Calculated properties

| Crystal | Space group | System | Theory | Remark | Result | experimental value |
|---|---|---|---|---|---|---|
| Pt3S2Se4 | P-3m1 | neutral Se vacancy (site 2 of 2), 36-atom cell | PBE+D3(BJ) | - | density of states within about 0.4 eV of the Fermi energy 0.257 states/eV per atom | - |
| (100)-oriented monoclinic Au1 Bi4 Cu1 Sn4 surface | C2, No. 5 | d_slab = 13.2 Å | r²SCAN | doubtful: it includes the strain energy of another functional's geometry | surface formation energy 0.35 J/m2 | - |
| tetragonal Ag1 Li2 Na1 S2 | P-4m2, No. 115 | - | SCAN | doubtful: it includes the strain energy of another functional's geometry | energy of mixing ΔE_mix (reference states: NaLiS and AgLiS, both in space group F-43m) 4.984 meV per atom | - |
| cubic CsI (caesium iodide) | Fm-3m, No. 225 | - | GGA-PBE | - | volume per atom 58.9 A^3/atom | CsI (Pm-3m): volume 47.62 Å³/atom (diffraction) |